First-principles data

PBEsol run on Mo4S7Se (space group Pm), Bi substituting for Mo (site 3 of 4), 1 in 8 finished: theoretical widest gap near the Fermi level = 0.204 eV, theoretical gap between filled and empty levels = 0.000 eV
HSE06 run on AlBN₂ (space group P4̄m2), point defect In_Al, 1 of 8 replaced finished: theoretical widest gap near the Fermi level = 4.402 eV, theoretical gap between filled and empty levels = 4.402 eV
r2SCAN run on GaN₆Sc₅ (space group P3̄m1), point defect Ti_Sc (site 3 of 3), 1 of 20 replaced finished: theoretical widest gap near the Fermi level = 0.495 eV, theoretical gap between filled and empty levels = 0.000 eV
HSE06@PBE run on CuPt-ordered Ga2PAs (space group R3m) finished: theoretical widest gap near the Fermi level = 1.468 eV, theoretical gap between filled and empty levels = 1.468 eV; vs expt.: Ga2PAs (alloy, F-43m): band gap 2.0 eV (300 K)
SCAN run on AlGaInSb₃ (space group P1) finished: theoretical widest gap near the Fermi level = 0.234 eV, theoretical gap between filled and empty levels = 0.234 eV
SCAN run on ordered ZnSe₀.₅Te₀.₅ (space group R3m), point defect Te_Se⁰, periodic cell with 28 atoms finished: theoretical widest gap near the Fermi level = 1.118 eV, theoretical gap between filled and empty levels = 1.118 eV; vs expt.: undoped ZnSe0.5Te0.5 (alloy, F-43m): band gap 2.12 eV
PBE run on As₂CdK₄ (space group R3̄m) finished: theoretical widest gap near the Fermi level = 0.664 eV, theoretical gap between filled and empty levels = 0.664 eV
HSE06 run on AlAs₃Ga₂ (space group Cm), point defect As_Ga⁰, periodic cell with 30 atoms (remark: doubtful) finished: theoretical widest gap near the Fermi level = 0.990 eV
PBEsol+D3(BJ) run on cadmium telluride (space group Imm2), point defect Sb_Te, 1-in-16 doping, with +1% equibiaxial strain parallel to (110) finished: theoretical widest gap near the Fermi level = 0.455 eV, theoretical gap between filled and empty levels = 0.000 eV; vs expt.: undoped CdTe (zincblende, F-43m): band gap 1.56 eV (300 K)
PBEsol run on Li5NbO5 (space group C2/m), Pb substituting for Li (site 2 of 3), 1 in 15 finished: theoretical widest gap near the Fermi level = 3.017 eV, theoretical gap between filled and empty levels = 0.000 eV
PBE run on Bi₂SSb₂SeTe₄, 2D form finished: theoretical widest gap near the Fermi level = 0.795 eV, theoretical gap between filled and empty levels = 0.795 eV
HSEsol run on MnNiTi2O6 (space group R3), neutral Mn vacancy, 40-atom cell (remark: doubtful) finished: theoretical widest gap near the Fermi level = 1.111 eV